compound	space group	case	method	remark	result	experiment
Sc2PBrCl2	P4/mmm	-	GGA-PBE	-	computed bandgap energy 0.00 eV	-
lithium nitride hydride	-	(001)-oriented film, thickness: approx. 10 Å	GGA-PBEsol	-	electron affinity 1.42 eV	-
zinc(II) selenide(110)	-	t_film = 11.9 Å	r²SCAN	-	ionization potential 5.95 eV	ionisation energy = 6.82 eV ((110) face)
PbSn3O8(010)	Cmmm	t_film = 10.4 Å	PBE+D3(BJ)	-	ionization potential 7.21 eV	-
zirconium oxide sulfide(001)	P2_13	t_film = 8.6 Å	HSE06@PBE	-	computed direct band gap 3.500 eV	-
NaMoO2(11-20)	R-3m	t_film = 7.1 Å	r²SCAN	doubtful: it includes the strain energy of another functional's geometry	surface energy γ 1.25 J m-2	-
NbWO4	P-42_1m	-	WC	-	computed bandgap energy 0.00 eV	-
Ge2BiSbTe5	R3m	neutral F interstitial, 36-atom cell, from the pure elements	LDA	doubtful: it includes the strain energy of another functional's geometry	E_f -2.30 eV	-
Hf3ZrS8	P-3m1	free-standing 2D crystal, number of layers: 2	LDA	-	ionization potential 6.50 eV	-
ScAg2(110)	I4/mmm	t_film = 7.6 Å	r²SCAN	-	density of states within about 0.2 eV of the Fermi energy 0.754 states/eV per atom	-
2H-tin(IV) sulfide	P-3m1	-	PBE+D3(BJ)	-	computed bandgap energy 1.20 eV	band gap = 2.31 eV
fluorite calcium difluoride	-	neutral vacant calcium site (Va_Ca), 48 atoms per supercell	GGA-PBE	-	total spin moment ms of the cell 1.994 μB; largest single-site spin moment (m_max) 0.160 μB	-